Gd3SbO3 [C2/m], (100) slab | r2SCAN meta-GGA | VBM depth below vacuum 2.41 eV
RbMoSbO6 [Ima2], (011) surface | r2SCAN meta-GGA (remark: perhaps lowered by a distortion) | surface energy γ 0.74 J m⁻²
HoCu2In [Fm-3m] | r2SCAN+rVV10 | volume per atom 17.3 Å3/atom [observed: volume 17.77 Å³/atom (diffraction)]
MgAl2Si2O8 [P-1] | r2SCAN+rVV10 | volumetric mass density 2.84 g/cm3 | E_compound − E_competing phases 52 meV per atom | cohesive energy (E_coh) 6.37 eV atom⁻¹
CdGa4Sb4S [R3m] | Boltzmann equation in r2SCAN | off-diagonal fraction κOD/κL at 300 K (BTE, r2SCAN) 0.69 % | lattice thermal conductivity anisotropy ratio κ_max/κ_min at 300 K (BTE, r2SCAN) 1.52 | smallest eigenvalue of the κL tensor at 300 K (r2SCAN-BTE) 9.08 W/(m·K) | mean relative phonon linewidth at 300 K (BTE, r2SCAN) 0.79 % | κl,avg (300 K, phonon BTE, r2SCAN) 12.22 W/(m·K)
Pt2Te [Fm-3m] | r2SCAN+rVV10, from the Fermi surface | average Drude plasma frequency 5.51 eV
PbSnTe2 [P4/mmm] | Meep, on r2SCAN+rVV10 with the gap of HSE06 | WGP extinction ratio at 248 nm 10.5 dB | TM transmittance of the wire-grid polarizer at 248 nm 41 %
BaV2O6 [Pbcn] | HSE06 hybrid DFT | computed bandgap energy 3.47 eV
TiWB [Cmcm], (131) slab | r2SCAN meta-GGA | surface energy γ 3.36 J m⁻²
Nb3O [R-3c], (10-11) surface | r2SCAN meta-GGA | surface energy γ 2.14 J m⁻²
Sn4As3 [R-3m] | linear response in r2SCAN | r2SCAN electron-phonon coupling strength 0.48
CaTe [Fm-3m], temperature: 300 | Boltzmann equation in PET-MAD, on a structure that the potential relaxed and DFT didn't | relative weight of the Wigner coherence term in κ_lat at 300 K (BTE with an ML interatomic potential) 0.71 % | four-phonon scattering fraction for heat-carrying phonons at 300 K (BTE, MLIP) 11.2 % | phonon MFP at 50% of cumulative κL at 300 K from the Boltzmann transport equation with an MLIP 30.2 nm | a-axis lattice thermal conductivity at 300 K (BTE, machine-learned potential) 8.47 W/(m·K) | MLIP-based phonon thermal conductivity in the b direction at 300 K from Boltzmann transport theory 8.47 W/(m·K) | c-axis lattice thermal conductivity at 300 K from the Boltzmann transport equation with a machine-learned potential 8.47 W/(m·K)
CdI2-type zirconium ditelluride, (0001) slab | r2SCAN+rVV10 | E_vac − EF 5.04 eV
Mg3NiRh2 [Cmmm], (131) slab, without spin polarization | DFT (PBEsol) | E_vac − EF 4.22 eV
Co7Al3 [C2/m] | r2SCAN meta-GGA | degree of current spin polarization (negative when minority-spin dominated) 82 % | ħω_p (minimum over directions) 4.97 eV | maximum directional plasma frequency ωp,max 5.92 eV | ρ0λ 11.1 10⁻¹⁶ Ω m² | minimum ρλ over the transport axes 8.3 10⁻¹⁶ Ω m² | highest ρλ among the transport axes 14.6 10⁻¹⁶ Ω m²
Hf2CuGe2 [C2/m], (31-1) slab | r2SCAN meta-GGA | surface energy γ 1.62 J m⁻²